Relaxed structures from a DFT study of interstitial As in AlSb (F-43m)

They can include metastable forms and reference structures, such as a clean host or a free molecule. Learned potentials proposed many of the starting structures, and made any amorphous part.

A periodic cell (Al27AsSb27, charge +1), relaxed in r2SCAN+rVV10:
55
Lattice="9.2372 0 -9.2372 0 9.2372 -9.2372 9.2372 9.2372 0" pbc="T T T"
Al 15.398 15.414 -18.416
Sb 10.798 10.682 -17.063
Sb 13.87 13.806 -16.96
Sb 16.836 16.929 -16.731
Al 9.263 12.23 -15.504
Al 12.363 15.352 -15.412
Al 6.136 9.292 -15.256
Sb 13.861 10.724 -13.952
Sb 10.84 13.693 -13.974
Sb 10.815 7.691 -13.865
Sb 16.962 13.849 -13.911
Sb 7.78 10.808 -13.823
Sb 13.9 16.887 -13.842
Al 6.218 6.116 -12.319
Al 9.295 9.223 -12.304
Al 12.383 12.244 -12.345
As 11.65 16.403 -11.718
Sb 16.836 10.861 -10.922
Sb 10.81 4.628 -10.808
Sb 7.741 7.68 -10.797
Sb 13.905 7.683 -10.782
Sb 10.852 10.744 -10.773
Sb 4.724 10.849 -10.802
Sb 13.926 13.773 -10.808
Sb 7.868 13.96 -10.692
Sb 9.697 16.353 -9.897
Al 12.321 15.333 -9.395
Al 9.282 6.153 -9.255
Al 6.201 9.228 -9.281
Al 12.375 9.208 -9.222
Al 9.372 12.292 -9.195
Al 15.398 12.293 -9.233
Al 18.053 9.465 -9.113
Sb 4.597 7.669 -7.83
Sb 7.738 4.589 -7.748
Sb 10.828 7.67 -7.7
Sb 13.908 10.743 -7.676
Sb 7.738 10.777 -7.749
Sb 10.927 13.802 -7.653
Al 6.164 6.136 -6.264
Al 0.087 6.12 -6.171
Al 3.086 9.172 -6.235
Al 9.271 9.235 -6.22
Al 6.195 12.286 -6.193
Al 3.147 3.006 -6.117
Sb 7.704 7.706 -4.711
Sb 4.67 4.642 -4.649
Sb 10.754 10.778 -4.635
Al 9.424 6.225 -3.35
Al 3.166 0.136 -3.163
Al 6.143 9.197 -3.151
Al 0.028 3.122 -3.113
Al 6.265 3.187 -3.121
Al 3.126 6.158 -3.096
Al 3.095 3.069 -0.057
